First-principles data

Y<sub>2</sub>Ag<sub>2</sub>MgSn in P3m1, 2:2 superlattice; PET-MAD-S 1.6 (machine-learned potential); average volume per atom: 24 Å³/atom
hexagonal InGaO3 in P63/mmc; DFT-PBEsol; average volume per atom: 12 Å³/atom; vs experiment: volume 11.42 Å³/atom (diffraction)
Cs2LiBi in Cmcm; DFT-PBE; calculated E<sub>g</sub>: 0.5 eV
face-centered cubic Al; DFT (LDA); near-Fermi-level density of states (DOS, window half-width ≈ 0.4 eV): 0.398 states/eV per atom; unscreened plasma energy averaged over polarisation directions: 12.63 eV; (ρλ)_avg over directions: 4.905 10⁻¹⁶ Ω m²; vs experiment: plasma energy 15.2 eV (from fit of measured dielectric function to free-electron model, optical), product of resistivity and mean free path 7.6 10⁻¹⁶ Ω m² (single crystal, by Fuchs' model, residual resistivity against thickness)
PbSnF<sub>2</sub>I<sub>2</sub> in P4mm; rev-vdW-DF2; harmonic average of the effective mass of holes over crystal directions: 0.876 mₑ
TiSiGe2 in P-4m2, 3 + 3 superlattice; DFT-PBE; calculated E<sub>g</sub>: 0.0 eV
In<sub>2</sub>GaAs<sub>2</sub>Sb in P3m1; DFT-PBEsol; heat of formation: -0.2 eV/atom
CdI<sub>2</sub>, freestanding sheet, parallel-stacked bilayer, I on top of Cd; PBE+D3(BJ); E<sub>vac</sub> − E<sub>VBM</sub>: 6.3 eV